Simulation summary

vacancy-ordered double perovskite Cs2ZrBr6 | GW (G₀W₀@r2SCAN) | computed minimum direct band gap: 5.209 eV; vs measured: Cs2ZrBr6 (Fm-3m): optical gap 3.76 eV (nanostructure, UV-visible absorption onset)
Ba2MgB2S6 (C2/m) | TASK | m_e*: 0.79 m_0
Hf6N2O (P-31m), at 7.5 GPa | MACE-MPA-0 (machine-learned potential) (remark: without LO-TO splitting) | maximum zone-center phonon frequency (no LO-TO splitting): 507 cm-1
ScTi2Al4 (I4/mmm) | PET-MAD-S 1.6 (machine-learned potential) | C44: 66.49 GPa | ν_VRH: 0.223 | polycrystalline longitudinal elastic wave velocity v_l: 7.165 km s⁻¹ | isotropic aggregate V_S: 4.278 km s⁻¹ | Debye temperature from elastic constants: 542.8 K
PtTeBr2 (P2_1/m) | r2SCAN+rVV10 | directional harmonic mean hole mass ⟨1/m_h*⟩⁻¹: 1.627 m_0
La2AlNiO6 (C2/m) | PBEsol+DMFT | maximum long-time d-shell magnetic moment in the paramagnetic phase: 0.964 μ_B | largest equal-time local magnetic moment of any d shell: 1.326 μ_B
Cs2Pb2I2Cl3Br (Amm2), [100]–[001] shear strain: +5.4% | LDA (remark: without LO-TO splitting) | maximum zone-center phonon frequency (no LO-TO splitting): 226 cm-1
WAg2Ni (P4/mmm) | r2SCAN+rVV10 | average volume per atom: 15.1 Å3/atom